{"compound": "Al2 Ca1 P2", "space_group": "P6_3/mmc, hexagonal", "method": "r2SCAN meta-GGA", "density [g/cm³]": 2.43, "energy above competing phases [meV/atom]": 25, "cohesive energy [eV/atom]": 4.10}
{"compound": "Ca1 Cs2 I6 Sc1", "space_group": "Imm2, orthorhombic", "method": "r²SCAN+rVV10", "remark": "the crystal is unstable", "energy to give off solid I [eV per I atom]": 1.99}
{"compound": "Be2 V1", "space_group": "Fd-3m, cubic", "method": "r2SCAN meta-GGA", "largest atomic moment [μB]": 0.43, "magnetisation [T]": 0.00, "size of the spin polarisation at Fermi level [%]": 0.0, "lead of parallel spins over the best other order [meV per magnetic atom]": -3}
{"compound": "dicesium plutonyl tetrachloride (Cs2PuO2Cl4)", "space_group": "C2/m, monoclinic", "method": "r²SCAN+rVV10", "density [g/cm³]": 4.47, "energy above competing phases [meV/atom]": -62, "cohesive energy [eV/atom]": 4.18}
{"compound": "Cs1 I6 Rb1 Sc2", "space_group": "P6_3/mmc, hexagonal", "method": "r²SCAN+rVV10", "density [g/cm³]": 4.49, "energy above competing phases [meV/atom]": 41, "cohesive energy [eV/atom]": 3.34}
{"compound": "Bi1 Br1 Cd1 O2", "space_group": "I4mm, tetragonal", "method": "HSE06 hybrid DFT", "calculated band gap [eV]": 2.50, "observed": "Bi1 Br1 Cd1 O2 (alloy, I4/mmm): band gap = 2.76 eV (nanostructure, diffuse reflectance)"}
{"compound": "Bi3 Cu3 O8 Tl4", "space_group": "P1, triclinic", "method": "r²SCAN+rVV10", "density [g/cm³]": 8.75, "energy above competing phases [meV/atom]": 121, "cohesive energy [eV/atom]": 3.72}
{"compound": "Bi4 O12 Ra3", "space_group": "Im-3m, cubic", "method": "r2SCAN meta-GGA", "volume [Å³ per atom]": 16.9}
{"compound": "ytterbium diiodide (YbI2)", "space_group": "Cmce, orthorhombic", "method": "GGA-PBE", "density [g/cm³]": 5.03, "cohesive energy [eV/atom]": 2.96, "observed": "YbI2 (hexagonal, P-3m1): density = 5.8 g/cm³"}
{"compound": "La1 Li12 Sr4", "space_group": "P-6m2, hexagonal", "method": "r2SCAN meta-GGA", "volume [Å³ per atom]": 30.8}
{"compound": "Cu1 Ni7", "space_group": "P4/mmm, tetragonal", "method": "r2SCAN meta-GGA", "density [g/cm³]": 9.28, "energy above competing phases [meV/atom]": 25, "cohesive energy [eV/atom]": 4.53, "states at Fermi level [per eV per atom]": 0.94}
{"compound": "Na2 S2 Zn1", "space_group": "Ibam, orthorhombic", "method": "r²SCANh", "calculated least direct gap [eV]": 3.71, "density [g/cm³]": 2.79, "energy above competing phases [meV/atom]": 10}
{"compound": "RbZn2AlAs2Se", "space_group": "P42/mmc", "method": "r²SCAN+rVV10", "volume [Å³ per atom]": 24.6}
{"compound": "Gd2Pt3AuGe4", "space_group": "P-4m2", "method": "r2SCAN meta-GGA", "volume [Å³ per atom]": 18.9}
{"compound": "Li2O2·2H2O", "space_group": "Immm, orthorhombic", "method": "r2SCAN meta-GGA", "formation energy [eV per atom]": -1.20}
{"compound": "C4 N4 Pt1 Sr1", "space_group": "I4_1/a, tetragonal", "method": "r2SCAN meta-GGA", "net magnetic moment [μB per atom]": 0.00}
{"compound": "CuMnO(PO4)", "space_group": "C2/c", "method": "r2SCAN meta-GGA", "largest atomic moment [μB]": 3.30, "magnetisation [T]": 0.40, "lead of parallel spins over the best other order [meV per magnetic atom]": -25.5}
{"compound": "Ag1 Ba1 Fe1 La1 O5", "space_group": "Pmmm, orthorhombic", "method": "r²SCAN+U", "net magnetic moment [μB per atom]": 0.00}
{"compound": "LiFeO2", "space_group": "P-421m", "method": "r²SCAN+U", "largest atomic moment [μB]": 3.91, "magnetisation [T]": 0.00, "lead of parallel spins over the best other order [meV per magnetic atom]": -193, "observed": "LiFeO2 (tetragonal, I41/amd): ordered moment = 4.5 μB (for Fe, 77 K)"}
{"compound": "half-Heusler ZrRhSb", "method": "HSE06 hybrid DFT", "calculated least direct gap [eV]": 2.48}
{"compound": "Fe2O3", "space_group": "C2/m", "method": "r²SCAN+U", "formation energy [eV per atom]": -1.65, "observed": "Fe2O3 (R-3c): formation enthalpy = -1.708 eV/atom"}
{"compound": "U4PdGa12", "space_group": "Im-3m", "method": "r2SCAN meta-GGA", "volume [Å³ per atom]": 18.8}
{"compound": "MnVO4", "space_group": "I-4m2", "method": "r²SCAN+U", "net magnetic moment [μB per atom]": 0.67}
{"compound": "Co1 K1 O2", "space_group": "I-42d, tetragonal", "system": "gap: HSE06, wavelength: 589, thickness: 500", "method": "r²SCAN+U with independent particles and HSE06's gap, at long wavelengths", "long-wave refractive index by independent particles": 1.99, "long-wave birefringence by independent particles": 0.086}